DFT results

rigid-ion Morse (force field) run on MgGeO3 (space group Pbca) finished: mean atomic volume = 12.0 Å3/atom; vs observed: MgGeO3 (C2/c): volume = 10.88 Å³/atom (293 K, diffraction)
B1WC run on CsCl-type BaO (space group Pm-3m) finished: calculated minimum direct band gap = 3.063 eV; vs observed: BaO (NaCl type, Fm-3m): smallest direct gap = 3.98 eV (single crystal, 2 K, direct gap at X point)
TPSS run on MgNbCu2 (space group Fm-3m) finished: electronic density of states near the Fermi level (within about 0.2 eV) = 0.547 states/eV per atom, ⟨vF⟩ = 4.242 10⁵ m/s
r2SCAN run on RuNi8 (space group I4/mmm) finished: electronic density of states near the Fermi level (within about 0.2 eV) = 0.893 states/eV per atom, spin polarization P close to the Fermi level = -53.99 %, max. atomic spin moment ms = 1.578 μ_B
vdW-DF-cx run on C7H4NiO2S7 (space group C2/c) (remark: doubtful) finished: directional harmonic mean hole mass ⟨1/mh*⟩⁻¹ = 4.175 m_e
r2SCAN+rVV10 run on Ba4Hf3TiO11 (space group P4mm) (remark: doubtful: it includes the strain energy of another functional's geometry) finished: enthalpy of formation = -3.50 eV atom⁻¹
PBEsol run on Sn2Zn3S3Se2 (space group R3m) finished: electronic density of states near the Fermi level (within about 0.2 eV) = 0.150 states/eV per atom
r2SCAN run on Y4IrTe3 (space group Cmmm) finished: enthalpy of formation = -1.43 eV atom⁻¹
GW (G0W0@r2SCAN) run on ordered KZr0.5Ti0.5O3 (space group Cm), uniaxial strain ε = +1.6% along [100] finished: calculated minimum direct band gap = 4.614 eV
optB86b-vdW run on ThBi (space group P63/mmc) finished: K0 = 70 GPa
PBEsol run on CoPtNiSi3 (space group Pmm2), uniaxial strain ε = -3.6% along [100] finished: mean atomic volume = 13.4 Å3/atom
r2SCAN run on CuAsSe4 (space group I41md) finished: mean atomic volume = 22.7 Å3/atom
v2-sregTM run on ReRh5Ni2 (space group I4/mmm) finished: net magnetization = 0.17 μB per atom
r2SCAN+D3(BJ) run on K2CaSnO4 (space group P2/m) (remark: doubtful: it includes the strain energy of another functional's geometry) finished: enthalpy of formation = -2.26 eV atom⁻¹
MS-B86bl run on CdZn2STe2 (space group C222), biaxially strained by -1% in the (001) plane (remark: doubtful: the gap is so narrow that the bands may be crossed or inverted) finished: calculated band gap = 0.02 eV
HSE06 run on BaAuP (space group I-4m2) finished: enthalpy of formation = -0.89 eV atom⁻¹
HSE06 run on La2C2P4ClF (space group Pm) finished: avg. 1NN shell distance (P site) = 1.632 Å
r2SCAN run on Mg2ScCrO6 (space group C2/m), constrained to the Mg2ScMoO6 lattice finished: net magnetization = 0.10 μB per atom
PBEsol run on SrPbO3 (space group R-3c) finished: me* = 0.50 m_e
rVV10 run on C5H5Br3GaN (space group P21/c) finished: mean atomic volume = 16.1 Å3/atom; vs observed: volume = 16.45 Å³/atom (123 K, diffraction)
SevenNet-l3i5 (machine-learned potential) run on CdSnP2 (space group P-4m2) finished: K0 = 53 GPa
HSE06 run on RbRuF6 (space group R-3m) finished: max. atomic spin moment ms = 2.279 μ_B
PBEsol run on Ti3Se4 (space group C2/m), -0.75% uniaxial strain along [001] finished: net magnetization = 0.07 μB per atom
PBEsol run on LiIBr2 (space group P63/mmc) (remark: doubtful) finished: relative permittivity εr (electronic contribution, averaged over directions) = 5.131, n_avg (long-wavelength limit, mean over directions) = 2.265